When BaCoSn3 (I4mm) is calculated with DFT-PBEsol, the V/N is 24.5 Å^3/atom. When GeO2 (I41/amd, no. 141) is calculated with optPBE-vdW, the V/N is 10.9 Å^3/atom. When GeO2 (P42/mnm) is measured, the volume is 9.20 Å³/atom (diffraction).